Computed values

SrAs<sub>2</sub>O<sub>6</sub> (P-31m) by MS2 => theoretical band gap 3.97 eV
blue gold (AuIn<sub>2</sub>), +1.6% biaxial strain in the (001) plane, other dimensions held by PET-OMat-S (machine-learned potential) => energy relative to the unstrained cell 3.704 meV/atom, mean in-plane stress, positive in tension 1.282 GPa
ordered Ta<sub>0.5</sub>Nb<sub>0.5</sub>N (Pmm2) by PET-OMat-S (machine-learned potential) => shear modulus (Hill average) 219.9 GPa, Young's modulus (Hill average) 540.2 GPa, Poisson's ratio (Hill average) 0.228, longitudinal speed of sound in a polycrystal 7.415 km/s, transverse speed of sound in a polycrystal 4.400 km/s, elastic Debye temperature 651.7 K
Nb3MoN4 (P-6m2) by SevenNet-0 (machine-learned potential) => shear modulus (Hill average) 67.00 GPa, Young's modulus (Hill average) 186.0 GPa, elastic constant C11 333.4 GPa, elastic constant C12 233.3 GPa, elastic constant C13 248.4 GPa, elastic constant C33 387.2 GPa
Cu2Al3 (P-3m1), -1% biaxial strain in the (0001) plane by PBEsol => volume 14.3 Å³ per atom
ZrS (P4/nmm), +2.25% shear strain between [100] and [001] by LDA => density of states within about 0.2 eV of the Fermi level 0.658 states/eV per atom
CoCuAl<sub>2</sub> (Fm-3m) by PBEsol => bulk modulus 162 GPa
FeSi-type TcSi by PET-OMAD-S (machine-learned potential) => volume 13.2 Å³ per atom
YScIn2N4 (P4mm) by PET-OMat-S (machine-learned potential) => formation energy -0.78 eV per atom
otavite (CdCO3) (R-3c), at 6 GPa by PBEsol => lowest optical phonon at the zone centre (negative if imaginary) 55.92 cm⁻¹, mean lattice thermal conductivity at 300 K 4.275 W/(m K), lattice thermal conductivity across the c axis at 300 K 4.293 W/(m K), lattice thermal conductivity along the c axis at 300 K 4.240 W/(m K), mean lattice thermal conductivity at 300 K with a single isotope of each element 4.301 W/(m K)
AlH3 (R-3c), at 6 GPa by PET-OMAD-S (machine-learned potential) => bulk modulus 62 GPa [experiment: AlH3 (R-3c): bulk modulus = 40 GPa (synchrotron powder XRD under pressure)]
YScGaN<sub>3</sub> (P3m1) by PBE => mean electron effective mass 0.36 electron masses
rock-salt SrO (Fm-3m) by PBEsol => Poisson's ratio (Hill average) 0.238, longitudinal speed of sound in a polycrystal 5.834 km/s, transverse speed of sound in a polycrystal 3.420 km/s, elastic Debye temperature 439.7 K [experiment: Poisson's ratio = 0.212 (rock salt, single crystal, 300 K, Hill average from single-crystal constants, ultrasonic pulse), longitudinal speed of sound = 5.817 km/s (rock salt, single crystal, 298 K, Hill average from single-crystal constants, ultrasonic pulse), transverse speed of sound = 3.49 km/s (240 K, Hill average of single-crystal elastic constants), Debye temperature = 437.8 K (rock salt, 298 K, from elastic constants, Hill average of single-crystal elastic constants, ultrasonic pulse)]
Ru<sub>2</sub>Al<sub>3</sub> (I4/mmm), on the lattice of W2Al3 by PBEsol => density of states within about 0.2 eV of the Fermi level 0.299 states/eV per atom, Drude plasma energy (mean over directions) 3.817 eV, Drude plasma energy (in the basal plane) 4.418 eV, Drude plasma energy (along c) 2.166 eV, resistivity times mean free path, ρλ (mean over directions) 18.87 10⁻¹⁶ Ω m², resistivity times mean free path, ρλ (in the basal plane) 14.40 10⁻¹⁶ Ω m²
CsCl-type BeNi by PBEsol => theoretical band gap 0.00 eV
MgZnTe2 (P-4m2) by LDA => transverse speed of sound in a polycrystal 1.866 km/s, elastic Debye temperature 201.3 K
sinoite (Si<sub>2</sub>N<sub>2</sub>O), +2% uniaxial strain along [010] by PBEsol => lattice constant a 8.885 Å, lattice constant b 5.631 Å, lattice constant c 4.859 Å, density 2.737 g/cm³, mean distance to the nearest neighbour 1.671 Å, shortest distance from Si to its first shell of neighbours 1.633 Å [experiment: Si2N2O (Cmc21): a = 8.872, b = 5.492, c = 4.849 Å (diffraction, on the paper's own axes); unstrained Si2N2O (sinoite, Cmc21): density = 2.84 g/cm³ (calculated density)]
D022 TiAl3 (I4/mmm) by PBE => density of states within about 0.2 eV of the Fermi level 0.442 states/eV per atom, mean Fermi velocity 4.657 10⁵ m/s
Al<sub>2</sub>BAs<sub>3</sub> (I-4m2), -1% biaxial strain in the (110) plane by PET-MAD-S 1.6 (machine-learned potential) => mean lattice thermal conductivity at 300 K 61.11 W/(m K), lattice thermal conductivity across the c axis at 300 K 69.28 W/(m K), mean lattice thermal conductivity at 300 K with a single isotope of each element 61.69 W/(m K)
LaAlGe (I41md), at 0.5 GPa by r²SCAN => volume 23.4 Å³ per atom [experiment: LaAlGe (I41md) at ambient pressure: volume = 23.23 Å³/atom (diffraction)]
TaWMo (I4mm) by r²SCAN => resistivity from phonons at 300 K (in the basal plane) 3.737 μΩ cm, resistivity from phonons at 300 K (along c) 4.734 μΩ cm, electron-phonon coupling constant λ 0.168, electrons' mean free path at 300 K 26.11 nm
HgZn<sub>2</sub>Te<sub>3</sub> (I-4m2) by r²SCAN => mean electron effective mass 0.07 electron masses
LaNi<sub>2</sub>P<sub>2</sub> (I4/mmm) by AM05 => volume 14.8 Å³ per atom [experiment: volume = 15.47 Å³/atom (diffraction)]
AlIn<sub>2</sub>P<sub>2</sub>As (I-4m2) by PET-OMAD-S (machine-learned potential) => bulk modulus 66 GPa
ε-Ti<sub>2</sub>N (P4<sub>2</sub>/mnm) by r²SCAN+SOC => volume 12.3 Å³ per atom [experiment: volume = 12.37 Å³/atom (diffraction)]
Mg2PI (R-3m) by LDA (remark: without LO-TO splitting) => highest zone-center phonon frequency 307 cm⁻¹
RhS<sub>2</sub> (P4<sub>2</sub>/mnm) by PBE => volume 18.2 Å³ per atom [experiment: RhS2 (Pa-3): volume = 14.52 Å³/atom (diffraction)]
BaMg<sub>2</sub>Sb<sub>2</sub> (P-3m1), +0.8% biaxial strain in the (0001) plane by PBE+D3 => volume 32.5 Å³ per atom [experiment: unstrained BaMg2Sb2 (P-3m1): volume = 31.92 Å³/atom (diffraction)]
rock-salt ScAs (Fm-3m) by PBEsol => density of states within about 0.2 eV of the Fermi level 0.138 states/eV per atom, shear modulus (Hill average) 57.75 GPa, Young's modulus (Hill average) 143.6 GPa, elastic constant C11 214.7 GPa, elastic constant C12 32.25 GPa, elastic constant C44 42.17 GPa
cubic Rb<sub>2</sub>Te by PET-OMAD-S (machine-learned potential) (remark: without LO-TO splitting) => highest zone-center phonon frequency 83 cm⁻¹
rock-salt LaTe (Fm-3m), -4.5% biaxial strain in the (111) plane by LDA => density of states within about 0.2 eV of the Fermi level 0.584 states/eV per atom, mean Fermi velocity 6.996 10⁵ m/s, energy relative to the unstrained cell 16.50 meV/atom, mean in-plane stress, positive in tension -1.923 GPa
SrSn<sub>2</sub>Sb<sub>2</sub> (P-3m1) by r²SCAN => volume 34.0 Å³ per atom